compound  space group  case  method  result  measured
CrPt5  P4/mmm, #123  -  DFT-r2SCAN  lattice constant a 2.771 Å; lattice constant c 11.76 Å; density 18.89 g/cm³; mean distance to the nearest neighbour 2.719 Å  -
InGa3Al3As7  R3m, #160  -0.75% (0001) biaxial strain  DFT-HSE06  lattice constant a 4.029 Å; lattice constant c 70.00 Å; density 4.705 g/cm³; mean distance to the nearest neighbour 2.466 Å; shortest distance from In to its first shell of neighbours 2.555 Å; longest distance from In to its first shell of neighbours 2.631 Å  -
Sc2SbO2  I4/mmm  -  DFT-PBEsol  lattice constant a 3.605 Å; lattice constant c 12.46 Å; density 4.996 g/cm³; mean distance to the nearest neighbour 2.312 Å  -
Zr4Pt2NiPd  Pm, #6  +0.8% (001) biaxial strain  DFT-r2SCAN  lattice constant a 5.436 Å; lattice constant b 4.339 Å; lattice constant c 6.301 Å; density 10.28 g/cm³; mean distance to the nearest neighbour 2.747 Å; shortest distance from Pt to its first shell of neighbours 2.755 Å  -
Cs2AlGaC4O12  P-1, #2  [100] axis strained uniaxially by +1%  DFT-r2SCAN  lattice constant a 4.801 Å; lattice constant b 7.356 Å; lattice constant c 8.231 Å; density 3.714 g/cm³; mean distance to the nearest neighbour 1.524 Å; shortest distance from Cs to its first shell of neighbours 2.995 Å  -
Pt7Al  Fm-3m  -  DFT-r2SCAN  lattice constant a 7.839 Å; density 19.20 g/cm³; mean distance to the nearest neighbour 2.771 Å; shortest distance from Pt to its first shell of neighbours 2.771 Å; longest distance from Pt to its first shell of neighbours 2.771 Å  -
Rh4CuAl5  P4/mmm, #123  +1.2% (001) biaxial strain  DFT-r2SCAN  lattice constant a 3.000 Å; lattice constant c 14.81 Å; density 7.598 g/cm³; mean distance to the nearest neighbour 2.585 Å; shortest distance from Rh to its first shell of neighbours 2.585 Å; longest distance from Rh to its first shell of neighbours 2.596 Å  -
CdPb4S3Se2  I4/mmm  -  DFT-HSE06  lattice constant a 4.267 Å; lattice constant c 29.67 Å; density 7.351 g/cm³; mean distance to the nearest neighbour 2.765 Å  -
RbLiH2Br2Cl2  C2  +2.4% uniaxial strain along [010]  DFT-HSE06  lattice constant a 10.50 Å; lattice constant b 8.491 Å; lattice constant c 5.873 Å; density 2.471 g/cm³; mean distance to the nearest neighbour 1.931 Å; shortest distance from Li to its first shell of neighbours 2.487 Å  -
Nb2WRu4Co  C2/m, #12  -  DFT-r2SCAN  lattice constant a 7.535 Å; lattice constant b 7.852 Å; lattice constant c 5.422 Å; density 11.94 g/cm³; mean distance to the nearest neighbour 2.711 Å; β of the conventional cell 133.7 °  -
CdSnO2  Pmn21, #31  [010] axis strained uniaxially by -0.75%  r²SCAN+rVV10  lattice constant a 3.266 Å; lattice constant b 11.21 Å; lattice constant c 3.359 Å; density 7.107 g/cm³; mean distance to the nearest neighbour 2.247 Å; shortest distance from Sn to its first shell of neighbours 2.158 Å  -
InGa2TeSe2  P3m1, #156  -1% (0001) biaxial strain  HSE06+D3  lattice constant a 3.916 Å; lattice constant c 25.51 Å; density 5.292 g/cm³; mean distance to the nearest neighbour 2.561 Å; shortest distance from Se to its first shell of neighbours 2.506 Å; longest distance from Se to its first shell of neighbours 2.612 Å  -
Mg5Zr4  I4/mmm  -  DFT-r2SCAN  lattice constant a 9.814 Å; lattice constant c 4.255 Å; density 3.942 g/cm³; mean distance to the nearest neighbour 3.095 Å; shortest distance from Zr to its first shell of neighbours 3.083 Å; longest distance from Zr to its first shell of neighbours 3.329 Å  -
MnVSe3  P21/m, #11  +0.75% (001) biaxial strain  r²SCAN+rVV10  lattice constant a 6.794 Å; lattice constant b 3.516 Å; lattice constant c 9.069 Å; density 5.549 g/cm³; mean distance to the nearest neighbour 2.484 Å; shortest distance from Mn to its first shell of neighbours 2.466 Å  -
Mn2Cu9Sb  P4/mmm, #123  -  DFT-PBEsol  lattice constant a 3.763 Å; lattice constant c 10.80 Å; density 8.727 g/cm³; mean distance to the nearest neighbour 2.561 Å; shortest distance from Mn to its first shell of neighbours 2.538 Å; longest distance from Mn to its first shell of neighbours 2.661 Å  -
In2Ga5PAs6  R3m, #160  -  DFT-r2SCAN  lattice constant a 4.071 Å; lattice constant c 70.17 Å; density 5.237 g/cm³; mean distance to the nearest neighbour 2.466 Å  -
ZrSnPtSe6  R3, #146  P = 1 GPa  r²SCAN+D3(BJ)  lattice constant a 6.461 Å; lattice constant c 17.99 Å; density 6.732 g/cm³; mean distance to the nearest neighbour 2.566 Å; mean distance from the Zr site to its 6 nearest neighbours 2.703 Å  -
WSnS2Se2  P3m1  -  r²SCAN+rVV10  lattice constant a 3.529 Å; lattice constant c 12.29 Å; density 6.573 g/cm³; mean distance to the nearest neighbour 2.554 Å  -
Sn4Ge2S3Te3  P2/m, #10  P = 6 GPa  DFT-r2SCAN  lattice constant a 7.135 Å; lattice constant b 4.038 Å; lattice constant c 10.23 Å; density 6.194 g/cm³; mean distance to the nearest neighbour 2.796 Å; shortest distance from S to its first shell of neighbours 2.717 Å  -
LaY2B6  R-3m, #166  +3% (0001) biaxial strain  DFT-r2SCAN  lattice constant a 5.967 Å; lattice constant c 11.73 Å; density 5.253 g/cm³; mean distance to the nearest neighbour 2.109 Å; shortest distance from Y to its first shell of neighbours 2.753 Å; longest distance from Y to its first shell of neighbours 2.773 Å  -
Mo3PtB4  Pmmm  +1% uniaxial strain along [100]  DFT-r2SCAN  lattice constant a 3.099 Å; lattice constant b 3.187 Å; lattice constant c 8.463 Å; density 10.45 g/cm³; mean distance to the nearest neighbour 2.070 Å; shortest distance from Pt to its first shell of neighbours 2.354 Å  -
MnFe8Ni3  Pmmm  at 5 GPa  DFT-r2SCAN  lattice constant a 3.989 Å; lattice constant b 4.014 Å; lattice constant c 8.546 Å; density 8.225 g/cm³; mean distance to the nearest neighbour 2.442 Å; shortest distance from Ni to its first shell of neighbours 2.443 Å  -
AgInTe2  Pna21  -  DFT-r2SCAN  lattice constant a 7.891 Å; lattice constant b 9.182 Å; lattice constant c 7.529 Å; density 5.819 g/cm³; mean distance to the nearest neighbour 2.794 Å  AgInTe2 (chalcopyrite, I-42d): density = 6.05 g/cm³ (298 K)
KTlO  C2/m  +1.6% uniaxial strain along [100]  DFT-HSE06  lattice constant a 13.27 Å; lattice constant b 3.633 Å; lattice constant c 6.320 Å; density 5.933 g/cm³; mean distance to the nearest neighbour 2.454 Å; shortest distance from O to its first shell of neighbours 2.333 Å  KTlO (C2/m): a = 12.91, b = 3.625, c = 6.283 Å (on the paper's own axes)
Cu3AsS4  Pmn21  -  DFT-r2SCAN  lattice constant a 7.374 Å; lattice constant b 6.404 Å; lattice constant c 6.125 Å; density 4.522 g/cm³; mean distance to the nearest neighbour 2.254 Å  a = 7.399, b = 6.428, c = 6.145 Å (single crystal, 293 K, single-crystal XRD, on the paper's own axes), density = 4.45 g/cm³ (enargite)
PdPtNi4B2  Amm2, #38  +0.8% (001) biaxial strain  DFT-r2SCAN  lattice constant a 6.833 Å; lattice constant b 2.970 Å; lattice constant c 8.204 Å; density 11.13 g/cm³; mean distance to the nearest neighbour 2.094 Å; shortest distance from Ni to its first shell of neighbours 2.037 Å  -
CdSn4Se5  I4/m  at 3 GPa  DFT-r2SCAN  lattice constant a 9.266 Å; lattice constant c 5.888 Å; density 6.452 g/cm³; mean distance to the nearest neighbour 2.862 Å; shortest distance from Cd to its first shell of neighbours 2.824 Å; longest distance from Cd to its first shell of neighbours 2.944 Å  -
Pb6STe5  C2/m, #12  +2% (010) biaxial strain  DFT-r2SCAN  lattice constant a 24.12 Å; lattice constant b 4.496 Å; lattice constant c 8.046 Å; density 7.724 g/cm³; mean distance to the nearest neighbour 3.190 Å; shortest distance from S to its first shell of neighbours 3.071 Å  -
AsOF  Cc, #9  P = 2 GPa  HSE06+D3  lattice constant a 4.451 Å; lattice constant b 9.194 Å; lattice constant c 4.495 Å; density 3.978 g/cm³; mean distance to the nearest neighbour 1.775 Å; shortest distance from F to its first shell of neighbours 1.787 Å  -
Rh10SnGe5  Pm, #6  -  DFT-r2SCAN  lattice constant a 5.537 Å; lattice constant b 3.995 Å; lattice constant c 10.44 Å; density 10.88 g/cm³; mean distance to the nearest neighbour 2.459 Å; β of the conventional cell 92.94 °  -
rhombohedral lanthanum cobaltate  -  +0.5% (0001) biaxial strain  DFT-r2SCAN  lattice constant a 5.455 Å; lattice constant c 12.91 Å; density 7.360 g/cm³; mean distance to the nearest neighbour 2.029 Å; shortest distance from Co to its first shell of neighbours 1.934 Å; longest distance from Co to its first shell of neighbours 1.934 Å  unstrained LaCoO3 (R-3c): density = 7280 kg/m³ (298 K, from lattice constants); unstrained LaCoO3 (perovskite, R-3c): a = 3.824 Å
PbSn4HgSe6  P2/m  +1% biaxial strain in the (010) plane  DFT-r2SCAN  lattice constant a 7.431 Å; lattice constant b 4.207 Å; lattice constant c 10.48 Å; density 6.873 g/cm³; mean distance to the nearest neighbour 2.957 Å; shortest distance from Pb to its first shell of neighbours 3.039 Å  -